Simulation summary

Task: estimate the DFT (PBEsol) result for rock-salt indium(III) nitride.
Answer: cell volume per atom 12.6 Å³ per atom
As measured, InN (P63mc) has a volume of 15.39 Å³/atom (diffraction).

Task: estimate the MACE-MPA-0 (machine-learned potential) result for VTiO₄ (space group Cmmm, orthorhombic).
Answer: cell volume per atom 10.6 Å³ per atom

Task: estimate the hybrid DFT (HSE06) result for stillwellite-type lead borophosphate (at 6 GPa).
Answer: cell volume per atom 11.3 Å³ per atom
In experiments on PbBPO5 (P3121) at ambient pressure, the volume is 11.55 Å³/atom (diffraction).

Q: What does DFT (r2SCAN) give for PtRhScMg (space group F-43m, cubic)?
A: The cell volume per atom is 16.0 Å³ per atom.

Q: What does hybrid DFT (HSE06) give for HfCr₃CN₃ (space group P4/mmm, tetragonal)?
A: The cell volume per atom is 10.0 Å³ per atom.

Q: What does hybrid DFT (HSE06) give for NaCl-type zinc(II) sulfide?
A: The cell volume per atom is 16.3 Å³ per atom.
As measured, ZnS (P63mc) has a volume of 19.81 Å³/atom (diffraction).

Q: What does vdW-DF2 give for spinel nickel orthogermanate (+1.5% uniaxial strain parallel to [110])?
A: The cell volume per atom is 11.0 Å³ per atom.

Task: estimate the PBE0 result for RbSbTe₂ (space group R3m, rhombohedral).
Answer: cell volume per atom 37.2 Å³ per atom

Task: estimate the r2SCAN+D3(BJ) result for InSbSSe₂ (space group P3m1, trigonal) (-0.5% uniaxial strain parallel to [11-20]).
Answer: cell volume per atom 25.3 Å³ per atom

Task: estimate the MACE-MPA-0 (machine-learned potential) result for Ga₅CoY (space group P4/mmm, tetragonal) (+1.5% (001) biaxial strain).
Answer: cell volume per atom 17.8 Å³ per atom

Q: What does MS2 give for AlTa (space group Pm-3m, cubic)?
A: The cell volume per atom is 16.4 Å³ per atom.

Task: estimate the MACE-MPA-0 (machine-learned potential) result for NbIrSi (space group P-62m).
Answer: cell volume per atom 14.7 Å³ per atom
Measurements on NbIrSi (Pnma) find a volume of 14.76 Å³/atom (diffraction).